Simulation summary

revPBE gives hcp Ag (remark: without LO-TO splitting) an ω_max(Γ) of 168 cm⁻¹. PBEsol predicts that sulvanite Cu3NbSe4 (remark: without LO-TO splitting) has an ω_max(Γ) of 315 cm⁻¹. PBEsol predicts that W2Al3 (I4/mmm) (remark: without LO-TO splitting) has an ω_max(Γ) of 356 cm⁻¹. PBEsol predicts that Ni3O (P6322) (remark: without LO-TO splitting) has an ω_max(Γ) of 427 cm⁻¹. PET-OMAD-S (machine-learned potential) predicts that SnSiGe2 (P-4m2) (remark: without LO-TO splitting) has an ω_max(Γ) of 357 cm⁻¹. PBEsol gives Al2PSb (P3m1) (at 2 GPa) (remark: without LO-TO splitting) an ω_max(Γ) of 427 cm⁻¹. vdW-DF-cx gives NiAs-type SnCu (P63/mmc) (at p = 4 GPa) (remark: without LO-TO splitting) an ω_max(Γ) of 264 cm⁻¹. PBEsol predicts that Ca2ZnN2 (I4/mmm) (remark: without LO-TO splitting) has an ω_max(Γ) of 679 cm⁻¹. PBEsol predicts that fluorite-type SrCl2 (Fm-3m) (-3% uniaxial strain along [111]) (remark: without LO-TO splitting) has an ω_max(Γ) of 186 cm⁻¹. PBEsol predicts that CaZn2N2 (P-3m1) (remark: without LO-TO splitting) has an ω_max(Γ) of 452 cm⁻¹. r²SCAN gives Sc3InB (Pm-3m) (on the lattice of Sc3InN) (remark: without LO-TO splitting) an ω_max(Γ) of 532 cm⁻¹. SevenNet-0 (machine-learned potential) gives HgMgBi (P4/nmm) (remark: without LO-TO splitting) an ω_max(Γ) of 190 cm⁻¹. Measurements on NbAs (I41md) find a highest zone-centre phonon of 268 cm⁻¹ (at room temperature, by Raman spectroscopy, on a single crystal). PET-OMAD-S (machine-learned potential) predicts that NbAs (I41md) (at p = 5 GPa) (remark: without LO-TO splitting) has an ω_max(Γ) of 289 cm⁻¹. In experiments on KCl (Fm-3m), the highest zone-centre phonon is 145.4 cm⁻¹. PBEsol predicts that KCl (remark: without LO-TO splitting) has an ω_max(Γ) of 139 cm⁻¹. PBEsol predicts that ScInN2 (R-3m) (remark: without LO-TO splitting) has an ω_max(Γ) of 582 cm⁻¹. PET-OMAD-S (machine-learned potential) gives YGa2 (P6/mmm) (+3.6% (0001) biaxial strain) (remark: without LO-TO splitting) an ω_max(Γ) of 240 cm⁻¹. PBEsol predicts that PdTe2 (P-3m1) (at p = 2 GPa) (remark: without LO-TO splitting) has an ω_max(Γ) of 190 cm⁻¹. Experiment gives Sn (diamond cubic (alpha-Sn), Fd-3m) a highest zone-centre phonon of 198 cm⁻¹ (film, 300 K, Raman spectroscopy). GFN1-xTB (tight binding) gives alpha-Sn (Fd-3m) (at p = 6 GPa) (remark: without LO-TO splitting) an ω_max(Γ) of 237 cm⁻¹. EAM (force field) gives NiCu2Pt (F-43m) (remark: without LO-TO splitting) an ω_max(Γ) of 240 cm⁻¹. r²SCAN gives delta′-NbN (P63/mmc) (remark: without LO-TO splitting) an ω_max(Γ) of 665 cm⁻¹. In the lab, ZnSe (zinc blende, F-43m) at ambient pressure shows a highest zone-centre phonon of 205 cm⁻¹ (powder, 300 K, Raman scattering). PBEsol gives wurtzite ZnSe (P63mc) (at p = 2 GPa) (remark: without LO-TO splitting) an ω_max(Γ) of 225 cm⁻¹. In experiments on CdS (F-43m), the highest zone-centre phonon is 246 cm⁻¹ (film, 4.1 nm, 100 K, in situ resonant Raman). PBEsol gives hexagonal CdS (at p = 1 GPa) (remark: without LO-TO splitting) an ω_max(Γ) of 302 cm⁻¹. r²SCAN predicts that WPtGe2 (Fm-3m) (remark: without LO-TO splitting) has an ω_max(Γ) of 188 cm⁻¹. As measured, RbI (Fm-3m) has a highest zone-centre phonon of 76 cm⁻¹ (film, far-infrared transmission). LDA gives rock salt RbI (remark: without LO-TO splitting) an ω_max(Γ) of 86 cm⁻¹. PBEsol gives AgSn3 (P-6m2) (remark: without LO-TO splitting) an ω_max(Γ) of 129 cm⁻¹. PET-OMAD-S (machine-learned potential) gives Na2O (Fm-3m) (remark: without LO-TO splitting) an ω_max(Γ) of 274 cm⁻¹. PET-OMat-S (machine-learned potential) gives CoAuAl2 (Fm-3m) (remark: without LO-TO splitting) an ω_max(Γ) of 276 cm⁻¹. PBE+D3(BJ) predicts that CdCl2 (R-3m) (+1.6% uniaxial strain parallel to [11-20]) (remark: without LO-TO splitting) has an ω_max(Γ) of 223 cm⁻¹. PBEsol gives alpha-B6O (-1% (0001) biaxial strain) (remark: without LO-TO splitting) an ω_max(Γ) of 1167 cm⁻¹. PBEsol predicts that C15 Au2Na (remark: without LO-TO splitting) has an ω_max(Γ) of 208 cm⁻¹. PBEsol predicts that cubic BaCl2 (remark: without LO-TO splitting) has an ω_max(Γ) of 165 cm⁻¹. GFN1-xTB (tight binding) predicts that TiN (+0.8% uniaxial strain parallel to [111]) (remark: without LO-TO splitting) has an ω_max(Γ) of 283 cm⁻¹.